Calculated properties

According to mBEEF, hexagonal zirconium monoxide (at 5 GPa) has a N(E) within ~0.2 eV of EF of 0.028 states/eV per atom. According to LDA, ZnNbVO6 in Cm has a theoretical minimum direct energy gap of 2.497 eV. At the PBEsol level, hexagonal As1 Pd1 Rh1 in P-62m (+2% uniaxial strain along [0001]) shows an atomic volume of 14.7 Å³/atom. At the PET-MAD-S 1.6 (machine-learned potential) level, trigonal potassium hexafluorotechnetate(IV) in P-3m1 shows a formation energy of -2.65 eV/atom. According to r2SCAN, InGa4P3Bi2 in R3m has a N(E) within ~0.2 eV of EF of 0.076 states/eV per atom. At the r2SCAN level, rhombohedral Cu4 Pt3 in R3m (-1% biaxial strain in the (0001) plane) shows a strain component in the direction normal to (0001) of 0.922 %. Measurements on CuInO2 (R-3m) find a volume of 13.60 Å³/atom (diffraction). At the MACE-MPA-0 (machine-learned potential) level, delafossite copper indium oxide in R-3m shows an atomic volume of 14.4 Å³/atom. At the optB88-vdW level, tetragonal Al4 Co5 in I4/mmm shows a N(E) within ~0.2 eV of EF of 1.054 states/eV per atom, a spin polarization near EF of -50.75 % and a largest atomic spin magnetic moment of 1.152 μB. When HgSe (F-43m) is measured, the bulk modulus is 51.66 GPa (ultrasonic elastic constants). According to PET-MAD-S 1.6 (machine-learned potential), rhombohedral mercury selenide in R3m has a bulk modulus K of 46 GPa. According to HSE06, hexagonal Nb1 Ni6 V1 in P-6m2 has a N(E) within ~0.2 eV of EF of 0.321 states/eV per atom. According to HSE06, monoclinic Gd2 Mn2 O7 in C2/m (on the lattice of Gd2Ti2O7) has a largest atomic spin magnetic moment of 6.863 μB. According to LDA, tetragonal Ge1 Pt1 Si1 Ti1 in P4mm has an atomic volume of 14.8 Å³/atom.